{"compound": "WMo₃", "space_group": "P2/m", "method": "r2SCAN", "volume [Å³ per atom]": 15.8}
{"compound": "GeTiO₄", "space_group": "Cmmm", "system": "at the lattice parameters of GeSiO₄", "method": "HSEsol", "theoretical smallest direct gap [eV]": 3.144}
{"compound": "Pb2HfTiO6", "space_group": "I4mm", "system": "at 5 GPa", "method": "r2SCAN", "remark": "doubtful", "mean electron effective mass [electron masses]": 0.91}
{"compound": "YNbO₄", "space_group": "Cmmm", "method": "PET-OMat-S (machine-learned potential)", "remark": "without LO-TO splitting", "highest zone-center phonon frequency [cm⁻¹]": 757, "lab value": "YNbO4 (M fergusonite (monoclinic), C2/c): highest zone-centre phonon = 832 cm⁻¹ (Raman-active modes only, Raman spectroscopy)"}
{"compound": "BaSnO2Cl2", "space_group": "P4mm", "method": "MACE-MPA-0 (machine-learned potential)", "remark": "without LO-TO splitting", "highest zone-center phonon frequency [cm⁻¹]": 480}
{"compound": "hexagonal ZnS", "system": "wurtzite input cell", "method": "r2SCAN", "volume [Å³ per atom]": 19.6, "lab value": "volume = 19.81 Å³/atom (diffraction)"}
{"compound": "vacancy-ordered double perovskite Cs₂SnCl₆", "method": "LDA", "theoretical band gap [eV]": 1.94, "lab value": "optical gap = 4.53 eV (powder, diffuse reflectance)"}
{"compound": "LuZn₃PAs₂", "space_group": "P6̄m2", "method": "PBE", "remark": "doubtful", "hole mass (harmonic mean over directions) [m_e]": 0.154}